According to r2SCAN, substitutional Mo on the Ta site in B-Ta2O5 (x_Mo = 12.5%) has a total magnetic moment per cell of 1 μB and a largest atomic spin magnetic moment of 0.801 μB.
According to PET-OMat-S (machine-learned potential), I substituting for S in GeS2 (I-42d) (1 in 20) has a ΔE_sub of 0.8 eV.
At the r2SCAN level, the (111) surface of La2NiGa6 (Fm-3m) (15.3 Å film) shows a surface energy σ of 1.2 J/m2.
According to r2SCAN+D3(BJ), a (100) slab of LaIr2Al2 (P4/nmm, No. 129) (8.5-Å-thick slab) has a workfunction of 4.0 eV.
According to PBEsol, neutral antisite Sn on the Au sublattice in AuSnSb (F-43m, No. 216) (24-atom host supercell) has an electronic density of states near the Fermi level (within about 0.4 eV) of 0.359 states/eV per atom.
At the HSEsol level, a (100) slab of SrIrSi (P4/nmm, No. 129) (12.2-Å-thick slab) shows a computed band gap of 0.0 eV.
According to MS-B86bl, a neutral O vacancy (5-fold site) in Mg6AlO8 (Fm-3m, No. 225) (60-atom host supercell) has an electronic density of states near the Fermi level (within about 0.4 eV) of 0.476 states/eV per atom.
According to HSE06, the (001) surface of PtPd8Sn2 (Immm) (11.8 Å film) has a computed band gap of 0.0 eV.
At the PBEsol level, a (11-20) slab of V4AuC2S (P-6m2, No. 187) (7.5-Å-thick slab) shows a computed band gap of 0.0 eV.
According to LDA, WTi2SiC4 (P3m1, No. 156) (remark: doubtful: it includes the strain energy of another functional's geometry) has an enthalpy of formation of 0.0 eV/atom.
According to PBEsol, C substituting for B in Hf4In2BN (P-3m1) (1 in 4) has an electronic density of states near the Fermi level (within about 0.4 eV) of 0.362 states/eV per atom.
According to r2SCAN+SOC, Bi substituting for Si in monoclinic Cu2SiS3 (Cc) (1 in 6) has a computed largest gap near EF of 1.394 eV and a computed energy gap between occupied and unoccupied states of 0.000 eV. Measurements on undoped Cu2SiS3 (Cc) find a band gap of 2.56 eV (powder).